r2SCAN+D3(BJ)-ATM predicts that zinc-blende BP (No. 216) (+0.75% isotropic strain within the (001) plane) has a volume of 11.7 Å³ per atom. When unstrained BP (F-43m) is measured, the volume is 11.77 Å³/atom (diffraction).

LDA gives CdI2-type MgBr2 (No. 164) (-1% isotropic strain within the (0001) plane) a volume of 24.7 Å³ per atom.

MACE-MPA-0 (machine-learned potential) gives La2RuAlO6 (P4/mmm) (at 4 GPa) a volume of 11.6 Å³ per atom.

PBE+D3(BJ) gives Te-I (+1.5% isotropic strain within the (0001) plane) a volume of 32.7 Å³ per atom. In experiments on unstrained Te (P3121), the volume is 34.00 Å³/atom (diffraction).

PBEsol gives antiperovskite Mn3GaC (ferromagnetic configuration) a volume of 10.7 Å³ per atom. As measured, Mn3GaC (Pm-3m) has a volume of 11.83 Å³/atom (diffraction).

MEAM (force field) predicts that Fe2CoNi (No. 123) (-2.25% [100] uniaxial strain) has a volume of 11.4 Å³ per atom.

PET-OMAD-S (machine-learned potential) predicts that Au3Cu (Pm-3m) has a volume of 15.6 Å³ per atom. Experimentally, it has a volume of 17.07 Å³/atom (diffraction).

MACE-MPA-0+D3(BJ) (machine-learned potential) gives Cs2SeBr6 (No. 225) (+1.2% [111] uniaxial strain) a volume of 35.3 Å³ per atom.

PET-OMAD-S+D3(BJ) (machine-learned potential) predicts that Mg3ZnO4 (No. 12) (-1.2% isotropic strain within the (001) plane) has a volume of 9.1 Å³ per atom.

PBE predicts that Nb2Mo2CN3 (No. 10) (+1% [010] uniaxial strain) has a volume of 10.5 Å³ per atom.

PBEsol gives MgCuZnO3 (No. 8) (P = 8 GPa) a volume of 10.1 Å³ per atom.

PBE gives WGe2SiO8 (No. 71) (-2.4% isotropic strain within the (001) plane) a volume of 9.5 Å³ per atom.

PET-OMat-S (machine-learned potential) gives TaVO5 (P21/m) (at 3 GPa) a volume of 13.1 Å³ per atom. Experiment gives TaVO5 (Pnma) at ambient pressure a volume of 16.19 Å³/atom (diffraction).

PET-OMat-S+D3(BJ) (machine-learned potential) gives Mo2S3Se (P21/m) (-1.2% biaxial strain in the (001) plane) a volume of 17.7 Å³ per atom.

MACE-MPA-0 (machine-learned potential) gives InGa2P2As (No. 44) (+2.4% [100] uniaxial strain) a volume of 23.9 Å³ per atom.

PET-MAD-S 1.6 (machine-learned potential) predicts that Nb5N6 (No. 193) (-1% isotropic strain within the (10-10) plane) has a volume of 11.0 Å³ per atom. Experiment gives unstrained Nb5N6 (P63/mcm) a volume of 11.02 Å³/atom (diffraction).

PBE predicts that InGa3N4 (P-43m) has a volume of 12.7 Å³ per atom.

LDA+U gives PbTi2SnO6 (No. 123) (P = 6 GPa) a volume of 11.6 Å³ per atom.

PBE predicts that TiNbSi2 (Pmmm) has a volume of 15.3 Å³ per atom.

LDA gives Ge2SiC (P-6m2) (at 0.5 GPa) a volume of 19.6 Å³ per atom.

optB88-vdW predicts that BaCa2Sn3O9 (P4/mmm) has a volume of 14.0 Å³ per atom.

GFN1-xTB (tight binding) predicts that Pd (Fm-3m) has a volume of 15.8 Å³ per atom. Experimentally, Pd (Fm-3m) has a volume of 14.71 Å³/atom (diffraction).

GFN1-xTB (tight binding) predicts that NbWS4 (No. 187) (+4.5% isotropic strain within the (0001) plane) has a volume of 18.1 Å³ per atom.

PET-OMat-S (machine-learned potential) gives CoCuInSb (No. 31) a volume of 18.1 Å³ per atom.

PET-OMat-S (machine-learned potential) predicts that Ga3AlSb2As2 (No. 25) (+3% isotropic strain within the (100) plane) has a volume of 28.0 Å³ per atom.

r2SCAN predicts that AlB2-type ScB2 (P6/mmm) has a volume of 10.0 Å³ per atom. In the lab, it shows a volume of 10.08 Å³/atom (diffraction).

GFN1-xTB (tight binding) gives α-Si3N4 a volume of 11.4 Å³ per atom. In experiments on it, the volume is 10.49 Å³/atom (diffraction).

MACE-MPA-0 (machine-learned potential) predicts that ZrGeO4 (No. 65) has a volume of 11.5 Å³ per atom. In experiments on ZrGeO4 (I41/a), the volume is 10.41 Å³/atom (diffraction).

PBEsol gives AlW7 (No. 65) a volume of 15.6 Å³ per atom.

MACE-MPA-0 (machine-learned potential) gives YLuO3 (P3m1) (P3m1 order with 33% unlike pairs) a volume of 13.3 Å³ per atom.

PBEsol gives HfSnO4 (No. 65) (-2.4% [100] uniaxial strain) a volume of 12.1 Å³ per atom.

PET-MAD-S 1.6+D3(BJ) (machine-learned potential) gives Ta3SeI7 (No. 186) (P = 8 GPa) a volume of 26.3 Å³ per atom.